DFT results

A (111) slab of gold (Au) (ca. 12 Å thick, outermost gold exchanged for palladium) was studied in GGA-PBEsol, where its vacuum work function equals 5.35 eV.
Within GGA-PBE, silicon-site aluminum (next to 1 Mo, 5 Si and 4 W) in W₃MoSi₈ (Cmmm) (site fraction 1/24) is found to have an a of 4.563 angstrom, a unit cell dimension b of 7.903 angstrom, a unit-cell edge length c of 9.122 angstrom, a mean distance between the dopant and its 10 nearest neighbours of 2.653 angstrom and a relative change in volume per atom of 0.394 %.
Within DFT-LDA, hafnium-site molybdenum (next to 2 C and 4 N) in Hf₂CN (P1̄) (site fraction 1/16) (remark: doubtful: it includes the strain energy of another functional's geometry) is found to have a substitution energy of 2.91 eV.
Within HSE06@PBE, a (11-20) film of GaAlP2 (about 8 Å thick ({110} on the underlying cubic axes)) is found to have an E_vac − E_CBM of 4.02 eV.
B substituting for C (site 1 of 5) in SnSi4C5 (P3m1) (20% B) was studied in GGA-PBE (remark: doubtful), where its total spin magnetic moment of the cell equals 0.319 μ_B and its largest local magnetic moment (spin contribution) equals 0.091 μ_B.
Silicon-site antimony (next to 6 Si, 1 Ti, 3 W and 2 Zr) in ZrW₂TiSi₄ (Pmm2) (site fraction 1/16) was studied in DFT-LDA, where its a equals 3.006 angstrom, its unit cell dimension b equals 7.872 angstrom, its unit-cell edge length c equals 5.228 angstrom, its mean distance between the dopant and its 12 nearest neighbours equals 2.900 angstrom and its relative change in volume per atom equals 1.926 %.
Within PBE+D3(BJ), oxygen-site phosphorus (next to 3 Sn) in ZrSnO₄ (P3̄m1) (site fraction 1/16) is found to have a total spin magnetic moment of the cell of 1 μ_B and a largest local magnetic moment (spin contribution) of 0.279 μ_B.
Within DFT-LDA, neutral antisite tin on the silicon sublattice (4-fold site) in SnGe₃Si₂N₈ (R3m) (28 atoms per supercell, pure elements as reference) (remark: doubtful: it includes the strain energy of another functional's geometry) is found to have a defect formation energy of 1.96 eV.
Within r²SCAN, oxygen-site nitrogen (6-fold site) in tetragonal perovskite SRO (I4/mcm) (16.7% N-doped) is found to have an a of 5.641 angstrom, a unit-cell edge length c of 7.627 angstrom, a mean distance between the dopant and its 2 nearest neighbours of 1.789 angstrom and a relative change in volume per atom of -0.422 %.
Carbon-site nitrogen (site 1 of 2) in Si₇C₄Ge₃ (Imm2) (25% N-doped) was studied in GGA-PBEsol, where its a equals 3.010 angstrom, its unit cell dimension b equals 27.90 angstrom, its unit-cell edge length c equals 4.656 angstrom, its mean distance between the dopant and its 4 nearest neighbours equals 2.065 angstrom and its relative change in volume per atom equals 1.301 %.
Within GGA-PBE, a two-dimensional crystal of CrNbS₂Se₂ (P2/m) (1L) is found to have a magnetic moment per atom of 0.44 Bohr magnetons per atom.
Al₃P₂As (P3m1) was studied in GGA-PBEsol, where its volume per atom equals 21.3 Å³/atom.
The (10-10) surface of wurtzite ZnS (P63mc) (6.7 Å film) was studied in LAK, where its valence band maximum below the vacuum level equals 6.38 eV. Experiment gives ZnS (phase not stated) an ionisation energy of 7.5 eV.
Within PET-OMat-S (machine-learned potential), Cu5Zn (P-3m1) is found to have an enthalpy of formation of -0.01 eV atom⁻¹.
The (110) surface plane of rock-salt nickel oxide (4.3 Å slab) was studied in rev-vdW-DF2 (remark: doubtful: it includes the strain energy of another functional's geometry), where its surface energy γ equals 1.01 J/m2.
Within PET-OMAD-S (machine-learned potential), GeSc2SeTeS2 (Imm2) is found to have an ω_max(Γ) of the simulation cell of 281.8 cm-1.
The (112̄0) surface plane of TiTaC (P3m1) (10.7 Å slab) was studied in r²SCAN, where its DOS near EF (about ±0.2 eV) equals 0.715 states/eV per atom.
Nickel-site iron in Co₃NiSi₈ (I4/mmm) (site fraction 1/4) was studied in GGA-PBE, where its substitution energy equals 0.50 eV.
A neutral tin-site vacancy (site 5 of 5) in Sn₅C₄Ge (Cm) (30 atoms per supercell, pure elements as reference) was studied in r²SCAN+rVV10, where its defect formation energy equals 5.21 eV.
Within GGA-PBEsol, Si5Ge11 (Pm) is found to have a volume per atom of 21.8 Å³/atom.
Within DFT-LDA, the (100) surface plane of W₂CoB₂ (Immm) (4.7 Å slab) is found to have a DOS near EF (about ±0.2 eV) of 0.850 states/eV per atom.
Within HSE06@PBE, the (100) surface of beta-Ga2O3 (C2/m) (5.9 Å film) is found to have an E_vac − E_CBM of 4.18 eV. In experiments on it, the electron affinity is 4 eV (single crystal, (100) face, photoemission spectroscopy).
Nitrogen-site oxygen (site 5 of 8) in SiGe₅N₈ (Pm) (12.5% O-doped) was studied in GGA-PBE, where its calculated largest gap near EF equals 1.045 eV and its calculated electronic gap between occupied and empty levels equals 0.000 eV.
Within r²SCAN, the (010) surface plane of TiGeO₄ (Cmmm) (16.1 Å slab) is found to have a surface energy γ of 1.15 J/m2.
Within mBJ, lead-site gold in cotunnite (lead chloride) (site fraction 1/8) is found to have a total spin magnetic moment of the cell of 1 μ_B and a largest local magnetic moment (spin contribution) of 0.471 μ_B.
Within GGA-PBE, the (112̄0) surface plane of TaNbMo₃ (R3m) (4.5 Å slab) is found to have a DOS near EF (about ±0.2 eV) of 1.297 states/eV per atom.
Within GGA-PBEsol, BaIn₂SiGe (I4mm) is found to have a DOS near EF (about ±0.4 eV) of 0.393 states/eV per atom.
Within r²SCAN, NaH₃SeO₅ (Cc) is found to have a mean bond length at the Se site for 4-fold coordination of 1.655 angstrom.
zinc metagermanate (ZnGeO₃) (C2/c) was studied in GGA-PBE, where its enthalpy of formation equals -1.55 eV atom⁻¹.
A neutral sulfur interstitial in Sb₄S₃Se₃ (Pm) (40 atoms per supercell, pure elements as reference) was studied in r²SCAN+D3(BJ), where its defect formation energy equals 0.75 eV.
Within DFT-LDA, the (100) surface of Ru3Ga (I4/mmm) (3.7 Å film) is found to have a DOS near EF (about ±0.2 eV) of 0.870 states/eV per atom.
CsRbH₄P₂O₈ (Pm) was studied in MACE-MPA-0 (machine-learned potential), where its ω_max(Γ) of the simulation cell equals 2752 cm-1.